Computed values

Compound; Symmetry; System; Functional; Remark; Result; measured
hexagonal MoWS4; P-6m2, No. 187; neutral interstitial Mo (Mo_i), under -1% of biaxial strain in the (0001) plane, 24-atom cell, from the pure elements; DFT (r2SCAN); doubtful: it includes the strain energy of another functional's geometry; formation energy 2.84 eV; -
(11-20) trigonal Ge2SiC surface; P3m1, No. 156; 3.6 Å film; PET-MAD-S 1.6 (machine-learned potential); -; specific surface energy 0.60 J m-2; -
cubic LiAg2Ga; Fm-3m, No. 225; Sn-for-Ga substitution (SnGa), 1 in 8; PET-OMAD-S (machine-learned potential); -; ΔE_sub -0.01 eV; -
(110) orthorhombic LiBiI4 surface; Imma, No. 74; 9.4 Å film; hybrid DFT (HSE06); -; E_vac − E_CBM 4.27 eV; -
trigonal TaWS2Se2; P3m1, No. 156; -; r2SCAN+rVV10; doubtful; electronic DOS in a window of about ±0.4 eV centered on the Fermi energy 0.325 states/eV per atom; -
wurtzite BP; P63mc; (10-10) surface, 5.5 Å film; HSE06+D3(BJ); -; E_vac − E_CBM 4.24 eV; -
Sn2Si3Ge5; Cm; neutral Si vacancy (site 1 of 2), 30-atom cell, from the pure elements; MS2; doubtful: it includes the strain energy of another functional's geometry; formation energy 2.58 eV; -
LiI; Fm-3m; -; DFT-PBEsol; -; calculated band gap 4.31 eV; band gap = 6.4 eV
tetragonal PtSe; P42/mmc, No. 131; As-for-Se substitution (AsSe), 1 in 16; DFT-PBEsol; -; ΔE_sub 0.72 eV; -
(010) monoclinic Y2Sc3AlN6 surface; C2/m, No. 12; 14.6 Å film; rVV10; -; calculated band gap 0.47 eV; -
W3Ag; Pm-3m; -; BLYP; -; "electronic DOS in a window of about ±0.2 eV centered on the Fermi energy 0.551 states/eV per atom; average Fermi velocity 6.598 10⁵ m/s"; -
TlGaPAs; R3m; (11-20) surface, 8.3 Å film; DFT-PBEsol; -; "average nearest-neighbor distance 2.420 Å; geometric slab thickness excluding atomic radii 6.926 Å; closest atom–atom distance 2.316 Å"; -